Computed values

SCAN predicts that the dhcp Al(0001) surface (thickness t = 16.5 Å) has a WF of 4.09 eV. In the lab, Al (Fm-3m) shows a work function of 4.28 eV (clean metal electrode).

PBE+D3(BJ) predicts that Si4Ge3C (P-43m) has a N(E) within ~0.4 eV of E_F of 0.090 states/eV per atom.

PBEsol gives the (110) surface plane of strontium calcium osmium hydride (SrCaOsH₆) (F4̄3m) (thickness t = 5.2 Å) a surface energy of 0.70 J/m^2.

r2SCAN predicts that silicon on a lattice site in diamond-cubic Ge (Fd3̄m) (1 of 32 replaced) has an energy of substitution of 0.04 eV.

PBE predicts that a sheet of WS2 (P63/mmc) (1 layer) has an effective mass of electrons of 0.32 m₀.

MACE-MPA-0 (machine-learned potential) predicts that D023 HfAl₃ has a V/N of 16.9 Å^3/atom.

PBE+D3(BJ) predicts that CdZnP2S6 (C2) has a computed E_g of 1.96 eV.

PBEsol predicts that niobium on the titanium site (site 5 of 5) in tantalum titanium silicide (TaTi₇Si₈) (Pmmm) (1 of 14 replaced) has a N(E) within ~0.4 eV of E_F of 0.593 states/eV per atom.

PBEsol+SOC gives barium calcium rhenium hydride (BaCaRe₂H₁₈) (P3̄m1) an effective mass of electrons of 1.43 m₀.

PW91 predicts that a neutral tin vacancy defect (site 1 of 3) in SnSiGe₂ (Pm) (supercell of 24 atoms) has a N(E) within ~0.4 eV of E_F of 0.232 states/eV per atom.

PBE gives the In₂Al₃P₄As(100) surface (Imm2) (thickness t = 4.0 Å) (remark: doubtful: it includes the strain energy of another functional's geometry) a surface energy of 0.59 J/m^2.

vdW-DF gives a neutral sulfur vacancy defect in CuInSSe (R3m) (supercell of 28 atoms) a computed max. energy gap near E_F of 0.347 eV and a computed energy of the lowest unoccupied state relative to the highest occupied state of 0.347 eV. Experiment gives undoped CuInSSe (alloy, I-42d) a band gap of 1.2 eV.

MS2 gives OsNi3B4 (Pm) a N(E) within ~0.4 eV of E_F of 0.343 states/eV per atom.

PBEsol predicts that the SnPbSSe(112̄0) surface (P3m1) (thickness t = 4.1 Å) has an EA of 3.54 eV.

r2SCAN+rVV10 predicts that sulfur on the nitrogen site (site 2 of 3) in HfZr₃CN₃ (R3m) (1 of 12 replaced) (remark: doubtful: it includes the strain energy of another functional's geometry) has an energy of substitution of 1.95 eV.

PBE gives a neutral tantalum vacancy defect in tantalum tungsten nitride (TaW₂N₃) (P6̄m2) (24-atom simulation cell, with respect to the elemental phases) a formation energy E_f of 0.01 eV.

PBE predicts that a neutral N vacancy in wurtzite AlN (P63mc) (36-atom cell) has a computed max. energy gap near E_F of 2.751 eV and a computed energy of the lowest unoccupied state relative to the highest occupied state of 0.000 eV. In experiments on undoped AlN (wurtzite, P63mc), the band gap is 6.2 eV (300 K, direct).

PBE+D3(BJ) gives a 2D form of InSbSeTe₂ (R3m) (1 layer thick) a harmonic average of the effective mass of holes over crystal directions of 0.359 m₀.

PBE+D3 gives the (110) surface of SnGeO4 (I41md) (9.4 Å film) an EA of 6.69 eV.

LDA gives the (10-10) surface of 4H-SiC (P63mc) (5.3 Å film, hydrogen-capped) an E_surf with the bulk solid and H₂ molecules as reference states of -0.294 J/m^2.

LDA predicts that Sn₄SeSO₆ (R3m) (remark: doubtful) has a harmonic average of the effective mass of holes over crystal directions of 1.548 m₀.

RPBE predicts that As substituting for Se (2-fold site) in LiPSe2 (Cc) (under +2.4% of biaxial strain in the (100) plane (on the ordered crystal's own axes), 1 in 16) has a net magnetic moment of the simulation cell (spin only) of 1 Bohr magnetons and a max. atomic spin moment m_s of 0.157 Bohr magnetons.

PBEsol gives the (10-10) surface of GeTe (P63/mmc) (14.7 Å film) a surface energy of 0.34 J/m^2.

r2SCAN+rVV10 predicts that a neutral Li interstitial in cubic Hf3N4 (I-43d) (28-atom cell) has a computed max. energy gap near E_F of 1.310 eV and a computed energy of the lowest unoccupied state relative to the highest occupied state of 0.000 eV. Measurements on undoped Hf3N4 (I-43d) find a band gap of 2.05 eV (soft X-ray absorption and emission spectroscopy).